First-principles data

According to HSE12, Pt2Cd (space group P-3m1) (on the lattice of Pt2Ag) has a D(E) averaged from about 0.2 eV below to about 0.2 eV above EF of 0.371 states/eV per atom and an average Fermi velocity of 9.545 10⁵ m/s.
According to PET-OMat-S (machine-learned potential), cubic YScZn₂ (space group #225) (remark: without LO-TO splitting) has a maximum zone-center phonon frequency (no LO-TO splitting) of 176 1/cm.
According to GW (G0W0@HSE06), rhombohedral ScCa₂BiO₆ (space group #146) (shear strain of +2.25% between the [0001] and [11-20] directions) has a calculated lowest direct bandgap of 4.846 eV.
According to r2SCAN meta-GGA, In6Al2P5As3 (space group Cm) has a volume of 25.3 Å^3/atom.
At the optB86b-vdW level, rhombohedral PbMoF₆ (space group #148) shows a magnetic moment of 0.25 Bohr magnetons per atom.
According to DFT (PBEsol), monoclinic TiTa₄Mo (space group #12) (ε_[100] = -1.5%, uniaxial) has a volume of 16.9 Å^3/atom.
According to DFT (PBEsol), tetragonal CoRh₂Ni (space group #119) has a polycrystalline longitudinal sound velocity of 6.026 km/s, a S-wave velocity of the polycrystalline material of 3.324 km/s and a θD from the mean sound velocity of 481.2 K.
At the r2SCAN meta-GGA level, RbNaAuBi (space group Ama2) shows a calculated band-gap energy of 0.93 eV.
At the DFT (PBEsol) level, tetragonal TiNb₂Mo₃ (space group #123) shows a D(E) averaged from about 0.2 eV below to about 0.2 eV above EF of 1.058 states/eV per atom, a Hill shear modulus of 51.72 GPa, a polycrystalline Young's modulus (Hill) of 143.6 GPa, an elastic stiffness coefficient c11 of 332.9 GPa, an elastic stiffness coefficient c12 of 154.9 GPa and an elastic stiffness coefficient c13 of 156.0 GPa.
Measurements on unstrained MoB (I41/amd) find a volume of 10.23 Å³/atom (diffraction). According to DFT (PBEsol), CrB-type molybdenum monoboride (-1.6% biaxial strain parallel to (001)) has a volume of 10.0 Å^3/atom.
As measured, unstrained FeB (Pnma) has a volume of 8.23 Å³/atom (300 K, diffraction). According to SCAN, hexagonal iron monoboride (space group #187) (+1.5% biaxial strain parallel to (11-20)) has a volume of 8.1 Å^3/atom.
At the HSE06 hybrid DFT level, orthorhombic Mo₂CuGa (space group #47) shows a heat of formation of 0.12 eV atom⁻¹.
According to HSE06 hybrid DFT, Li2TeO3 (space group P321) has a calculated lowest direct bandgap of 4.437 eV.
At the r2SCAN meta-GGA level, orthorhombic molybdenum trisulfide (space group #74) shows a volume of 19.3 Å^3/atom.
According to r2SCAN meta-GGA, monoclinic Pb₄Be₂S₃Se₃ (space group #12) has a D_calc of 5.952 g cm⁻³, an average nearest-neighbor distance of 2.527 Å, an a-axis lattice constant of 6.623 Å, a cell parameter along the b axis of 12.85 Å, a c-axis length of 8.218 Å and a lattice parameter β (conventional cell) of 109.7 deg.
According to MS-PBEl, tetragonal Sr₂Au₂NiO₂Se₂ (space group #139) (remark: doubtful) has a volume of 18.0 Å^3/atom.